Computed values

- Zr-Pd-Zn compound ZrPd2Zn (space group P6_3/mmc): r2SCAN electronic density of states near the Fermi level (within about 0.2 eV) 0.511 states/eV per atom
- magnesium boronitride (space group P4/mmm): r2SCAN (remark: without LO-TO splitting) highest optical phonon frequency at Γ 1777 cm-1
- Cu5ZnSe (space group P4/mmm), on the lattice of Ni5ZnSe: PBEsol electronic density of states near the Fermi level (within about 0.2 eV) 0.269 states/eV per atom
- Zr-Mo compound Zr5Mo2 (space group I4/mmm): r2SCAN electronic density of states near the Fermi level (within about 0.2 eV) 1.471 states/eV per atom
- Rh2As (space group Fm-3m): HSE12 minimum optical phonon frequency ω_min at the Γ point (imaginary modes negative) 243.7 cm-1
- magnesium indium tin arsenide (MgIn2SnAs4) (space group I-42m), +1.5% biaxial strain in the (001) plane: HSE06 (remark: without LO-TO splitting) highest optical phonon frequency at Γ 278 cm-1
- 1T-stannic selenide: rVV10 (remark: doubtful: two programs disagree under rVV10) average κL at 300 K 3.832 W/m·K, lattice thermal conductivity parallel to c (300 K) 1.082 W/m·K, isotopically pure lattice thermal conductivity κ_pure at 300 K, averaged over x, y and z 3.881 W/m·K; vs measured: thermal conductivity = 6.9 W/(m K) (single crystal, in the basal plane, 300 K, laser flash), thermal conductivity = 0.9 W/(m K) (single crystal, along c, 300 K, laser flash)
- LaSc2Ga3 (space group P4/mmm): r2SCAN electronic density of states near the Fermi level (within about 0.4 eV) 0.533 states/eV per atom, highest phonon frequency at q = 0 for the cell used in the calculation 252.2 cm-1
- Ba2ScO3F (space group P4/nmm): r2SCAN (remark: without LO-TO splitting) highest optical phonon frequency at Γ 596 cm-1
- L10 VPt, +3% biaxial strain in the (100) plane: PET-OMat-S (machine-learned potential) atomic volume 15.0 Å³ per atom; vs measured: unstrained VPt (P4/mmm): volume = 14.08 Å³/atom (diffraction)
- La2W4Pb2SiGeC2 (space group I4mm): MACE-MPA-0 (machine-learned potential) atomic volume 18.7 Å³ per atom
- Ge4SSe3 (space group R-3m): r2SCAN formation energy -0.14 eV atom⁻¹